Computed values

PBEsol gives wurtzite aluminium nitride [P6_3mc] (ε_[1-100] = -1.5%, uniaxial) a mean transverse strain of 0.390 %.
PET-OMat-S (machine-learned potential) predicts that CsCl-type ruthenium monoaluminide ((111) plane strained biaxially by -1.5%) has an energy relative to the unstrained cell of 7.840 meV/atom and a mean in-plane stress, positive in tension of -6.321 GPa.
GW (G0W0 from PBE) predicts that B1 calcium monotelluride (at 0.5 gigapascals) has a theoretical smallest direct gap of 3.938 eV.
PET-OMAD-S (machine-learned potential) gives ScAlN2 [P4/mmm] a bulk modulus of 207 GPa.
PBE predicts that RuPtAgTi [F-43m] has a density of states within about 0.2 eV of the Fermi level of 1.040 states/eV per atom and a mean Fermi velocity of 2.452 10⁵ m/s.
GW (G0W0 from PBE) gives sphalerite zinc monoselenide ((001) plane strained biaxially by +2%) a theoretical smallest direct gap of 2.195 eV. Experimentally, unstrained ZnSe (sphalerite, F-43m) has a band gap of 2.58 eV (at Γ).
PBEsol gives Li2O [Fm-3m] (at 10 GPa) a lattice constant a of 4.438 Å, a density of 2.270 g/cm³, a mean distance to the nearest neighbour of 1.922 Å, a shortest distance from Li to its first shell of neighbours of 1.922 Å, a longest distance from Li to its first shell of neighbours of 1.922 Å and a change in volume of -9.330 %. Measurements on Li2O (Fm-3m) at ambient pressure find a = 4.61 Å (300 K, neutron diffraction) and a density of 2013 kg/m³, or 2.013 g/cm³ (298 K).
PBEsol predicts that Zn2STe [R3m] (ε_[0001] = -1.5%, uniaxial) has a mean transverse strain of 0.412 %.
LDA predicts that NbSiAs [P4/nmm] (at 6 gigapascals) has a density of states within about 0.2 eV of the Fermi level of 0.188 states/eV per atom.
PBEsol gives YNi2Si2 [I4/mmm] an elastic constant C33 of 241.9 GPa, an elastic constant C44 of 89.72 GPa, a Poisson's ratio (Hill average) of 0.279, a longitudinal speed of sound in a polycrystal of 6.478 km/s, a transverse speed of sound in a polycrystal of 3.586 km/s and an elastic Debye temperature of 487.1 K.
PBEsol gives Ti2Li [P63/mmc] a density of states within about 0.2 eV of the Fermi level of 1.534 states/eV per atom, a spin polarisation near the Fermi level of -3.73 %, a shear modulus (Hill average) of 27.62 GPa, a Young's modulus (Hill average) of 73.72 GPa, an elastic constant C11 of 107.9 GPa and an elastic constant C12 of 53.75 GPa.
rev-vdW-DF2 gives Cd2SSe [P-4m2] (ε_[001] = +2%, uniaxial) a hole mass (harmonic mean over directions) of 0.173 m_e, an energy relative to the unstrained cell of 0.806 meV/atom and a uniaxial stress, positive in tension of 0.492 GPa.